Simulation summary

[r²SCAN] potassium thallium gadolinium iodide (K2TlGdI6) (P21/c): calculated band gap = 2.38 eV
[r²SCAN] triclinic magnesium pyrovanadate: volume = 12.1 Å³/atom [experiment: volume 12.13 Å³/atom (diffraction)]
[r²SCAN+rVV10] Hg2Ge2As3P (C2): bulk modulus = 67 GPa
[r²SCAN, against HSE06's band edges] indium tungsten oxide (In2WO6) (P212121), Mg interstitial defect: defect's deepest level, from the nearer band edge = 0.81 eV
[r²SCAN] lithium yttrium silicide (LiY2Si2) (P4/mbm): largest atomic moment = 0.09 μB, magnetisation = 0.08 T, size of the spin polarisation at Fermi level = 36 %
[r²SCAN] scandium cadmium nitride (Sc2CdN) (P63/mmc): shear modulus = 44 GPa, Young's modulus = 115 GPa
[HSE06] half-Heusler ScNiSb (F-43m), carriers: electrons: electron mass in HSE06, in the lightest direction = 0.60 mₑ, electron mass in HSE06, in the heaviest direction = 0.60 mₑ, assured density-of-states mass of the electrons in HSE06 = 2.09 mₑ, complexity factor of the electrons in HSE06 = 6.5, assured complexity factor of the electrons in HSE06 = 6.5, least vertical distance from the electrons' band to the next, near its edge, in HSE06 = 1.78 eV
[HSE06] hafnium zirconium molybdenum oxide (HfZr7Mo16O64) (C2/m): calculated band gap = 4.53 eV
[r²SCAN+U] titanium vanadium oxide (Ti15VO24) (P1) (remark: the magnetic order is undecided): largest atomic moment = 2.04 μB, magnetisation = 0.00 T, lead of parallel spins over the best other order = -5 meV per magnetic atom
[r²SCAN] palladium indium oxide (Pd2InO4) (I41/a): formation energy = -1.02 eV/atom
[r²SCAN] Pb2MgO5 (Cmcm): shear modulus = 44 GPa, Young's modulus = 118 GPa
[r²SCAN+rVV10] copper mercury gallium selenide (CuHg2GaSe4) (I-4): density = 7.07 g/cm³, energy above competing phases = 10 meV/atom, cohesive energy = 2.83 eV/atom
[PBEsol] titanium tantalum carbide (TiTa2C3) (Immm): calculated band gap = 0.00 eV
[r²SCAN] calcium bismuth oxide (CaBi2O4) (C2/c): calculated band gap = 3.03 eV
[r²SCAN] titanium vanadium carbide (Ti3VC4) (R-3m): formation energy = -0.88 eV/atom
[HSE06] La2Ta2(TeO4)(PO4)4(SO4) (P1): magnetic moment = 0.00 μB/atom
[G₀W₀@r²SCAN (with r²SCAN's spin-orbit coupling added)] Mg2CdSe3 (Cmc21): calculated least direct gap by G0W0 with spin-orbit coupling = 3.48 eV, calculated excess of the least direct gap over the band gap by G0W0 with spin-orbit coupling = 0.00 eV
[r²SCAN] Ba4InSbO8 (Cmmm): volume = 16.6 Å³/atom
[HSE06] intermetallic Ru2VIn (Fm-3m) (remark: without spin-orbit coupling): calculated band gap = 0.17 eV
[r²SCAN] TiTcN2 (Pmmn): density = 7.57 g/cm³, energy above competing phases = 233 meV/atom, cohesive energy = 5.97 eV/atom, states at Fermi level = 0.57 per eV per atom
[r²SCAN] tricalcium tellurate (P21/c), (011) slab: surface energy = 1.30 J/m2
[G0W0 with spin-orbit coupling] BaTe2F10 (C2/c): calculated band gap = 8.45 eV
[band alignment in G0W0 (on r²SCAN's bands)] SiTeS (P21/c), (100) slab: ionisation energy by G0W0 at the most stable face = 6.35 eV, electron affinity by G0W0 at the most stable face = 3.65 eV
[r²SCAN+rVV10, for its lowest face] intermetallic La3Pt4Zn4 (Immm): surface energy = 1.21 J/m², work function = 3.01 eV